Calculated properties

the mercury zinc cadmium selenide HgZnCdSe₃ [Cc, monoclinic] (-2% axial strain in the [010] direction) was studied in PET-OMat-S (machine-learned potential), where its lowest zone-centre optic mode frequency (negative when imaginary) equals 27.44 cm^-1. Within DFT (LDA), the cadmium tin fluoride CdSnF₆ [Fm3̄m, cubic] (pressurized to 16 GPa) is found to have a mean electronic dielectric constant ε∞ of 2.107, a n∞ (orientational average) of 1.452 and a refractive index difference ne − no of 0.000. Within DFT (r2SCAN), the barium aluminum gallium selenide BaAlGaSe₄ [Ama2, orthorhombic] (-3% axial strain in the [001] direction) is found to have a maximum distance from Ga to its first-shell neighbors of 2.435 angstrom and an average Poisson strain of 0.812 %. Within DFT (r2SCAN), Sc₂CSb [P6₃/mmc, hexagonal] is found to have a D_calc of 5.158 g/cc, a mean NN distance of 2.500 angstrom, a unit-cell edge length a of 3.420 angstrom, a unit-cell parameter c of 14.22 angstrom and an average Sc-site bond length (3 nearest neighbors) of 2.308 angstrom. AuGaS2 [R-3m] was studied in DFT (r2SCAN) (remark: without LO-TO splitting), where its ω_max(Γ) equals 443 cm^-1. Within hybrid DFT (HSE06), silver aluminum oxide (AgAlO₂) [Pna2₁, orthorhombic] (remark: without LO-TO splitting) is found to have an ω_max(Γ) of 866 cm^-1. Measurements on AgAlO2 (3-layer polytype, R-3m) find a highest zone-centre phonon of 711 cm⁻¹ (powder, Raman). Within DFT (r2SCAN), Y2AgGe [Amm2] (remark: without LO-TO splitting) is found to have an ω_max(Γ) of 179 cm^-1. the yttrium scandium indium sulfide YSc₂In₃S₆ [C2/m, monoclinic] was studied in DFT-PBEsol, where its formation energy equals -1.38 eV per atom. Within DFT (r2SCAN), MgAl2GeO6 [R3] (on the lattice of MgAl2SnO6) is found to have a static dielectric constant κ of 12.6. Hf₃TiCN₃ [Pm3̄m, cubic] was studied in DFT (r2SCAN), where its density of states N(E) averaged over approximately EF ± 0.2 eV equals 0.357 states/eV per atom. Within GW (G0W0@r²SCAN), InGaS₂Se [Cmc2₁, orthorhombic] (-1.5% axial strain in the [010] direction) is found to have a theoretical energy gap of 2.52 eV. TaSnSSe3 [P3m1] was studied in r²SCAN+D3(BJ), where its mean atomic volume equals 23.0 A^3/atom. Within DFT (r2SCAN), SrGe₂Bi [P4/mmm, tetragonal] is found to have a density of states N(E) averaged over approximately EF ± 0.2 eV of 0.584 states/eV per atom. Within PET-MAD-S 1.6 (machine-learned potential), the francium barium chloride Fr₂BaCl₄ [I4/mmm, tetragonal] is found to have an elastic tensor component C11 of 33.39 GPa, an elastic tensor component C12 of 2.56 GPa, an elastic tensor component C13 of 3.47 GPa, an elastic tensor component C33 of 19.93 GPa and an elastic tensor component C44 of -23.57 GPa. Within hybrid DFT (HSE06), zinc(II) sulfide (ZnS) [Pmmn, orthorhombic] is found to have a theoretical smallest valence-to-conduction band gap at the same k-point of 3.317 eV. In experiments on ZnS (sphalerite, F-43m), the band gap is 3.6 eV (at Γ). Within DFT (LDA), In3Y2SbTe6 [Cm] (remark: doubtful: the gap is so narrow that the bands may be inverted) is found to have an orientationally averaged effective hole mass (harmonic average) of 0.283 m_0. the sodium indium zirconium selenide NaInZrSe₃ [P2₁/m, monoclinic] was studied in DFT (r2SCAN) (remark: without LO-TO splitting), where its ω_max(Γ) equals 231 cm^-1. SnPb₅Si₄Ge₂ [Cm, monoclinic] was studied in MACE-MPA-0 (machine-learned potential), where its VRH shear modulus G equals 13.43 GPa, its aggregate Young's modulus Y (VRH) equals 36.42 GPa, its highest Γ-point phonon frequency of the simulation cell equals 290.3 cm^-1, its energy relative to the composition-weighted average of Sn₃Si₂Ge and Pb₃Si₂Ge in their Imm2 forms equals 10.35 meV/atom, its isotropic Poisson ratio (VRH) equals 0.355 and its longitudinal wave velocity of the polycrystalline aggregate equals 3.040 km/s. Within DFT (r2SCAN), the Mg-La-Y compound MgLa₃Y₂ [P4/mmm, tetragonal] (remark: doubtful: it relaxed to a cell whose proportions differ from the given one's by over 8%; without LO-TO splitting) is found to have an ω_max(Γ) of 203 cm^-1. Within DFT-PBEsol, the W-Ru-Ir compound WRuIr₂ [Ama2, orthorhombic] is found to have a VRH shear modulus G of 229.4 GPa, an aggregate Young's modulus Y (VRH) of 571.9 GPa, an isotropic Poisson ratio (VRH) of 0.246, a longitudinal wave velocity of the polycrystalline aggregate of 5.886 km/s, a polycrystalline transverse sound velocity of 3.414 km/s and a Debye temperature derived from elastic moduli of 466.7 K. Within DFT (r2SCAN), Zr₄SnPN₂ [P6̄m2, hexagonal] is found to have a formation energy of -1.44 eV per atom. Within GW (G0W0@HSE06), ordered Sn₀.₂₅Si₀.₇₅ [R3m, rhombohedral] ((0001) biaxial strain, ε = +1.6%) is found to have a theoretical smallest valence-to-conduction band gap at the same k-point of 0.984 eV. the titanium rhodium nitride Ti₂RhN [R3̄m, rhombohedral] was studied in DFT (r2SCAN), where its mean atomic volume equals 12.3 A^3/atom. Within PET-OMat-S (machine-learned potential), In3Ga2Sb3Te3 [Pmm2] is found to have a mean atomic volume of 35.6 A^3/atom. Within DFT-PBEsol, Mn₃Fe₂RuNi₃Ga₃ [Imm2, orthorhombic] is found to have a density of states N(E) averaged over approximately EF ± 0.4 eV of 0.698 states/eV per atom, a spin polarisation in the vicinity of the Fermi level of 50.17 %, a VRH shear modulus G of 91.09 GPa, an aggregate Young's modulus Y (VRH) of 238.8 GPa, a highest Γ-point phonon frequency of the simulation cell of 289.5 cm^-1 and a max. atomic spin moment ms of 2.821 μB. Within PET-MAD-S 1.6 (machine-learned potential), Pt3IrSi2 [P-4m2] is found to have a mean atomic volume of 15.2 A^3/atom. Within PET-MAD-S 1.6 (machine-learned potential), the Cu-In-Sn compound Cu₁₀InSn [C2/m, monoclinic] (-2.4% biaxial strain parallel to (010), zero out-of-plane strain) (remark: without LO-TO splitting) is found to have an ω_max(Γ) of 258 cm^-1. Within hybrid DFT (HSE06), the potassium aluminum bismuth hydride KAlBiH [P3m1, trigonal] is found to have a unit-cell edge length a of 4.474 angstrom, a unit-cell parameter c of 6.155 angstrom, a D_calc of 4.298 g/cc, a mean NN distance of 2.198 angstrom and a K–neighbour distance averaged over the 3 closest atoms of 2.720 angstrom. the Ta-Rh compound TaRh₂ [Cmmm, orthorhombic] ((001) biaxial strain, ε = +0.8%) was studied in hybrid DFT (HSE06), where its theoretical energy gap equals 0.00 eV. Within RPA@r²SCAN, TiSn [P63/mmc] is found to have a formation energy of -0.15 eV per atom. the K-Li-Bi compound K₂LiBi [Cmcm, orthorhombic] was studied in MS0, where its formation energy equals -0.44 eV per atom. D022 niobium trialuminide [I4/mmm, tetragonal] ((110) biaxial strain, ε = -2.4%) was studied in PBEsol+DMFT, where its largest persistent d-electron local moment in the paramagnet equals 0.038 μB, its maximum short-time (τ = 0) d-shell moment equals 1.693 μB and its ratio of the quasiparticle effective mass to the band mass equals 1.081.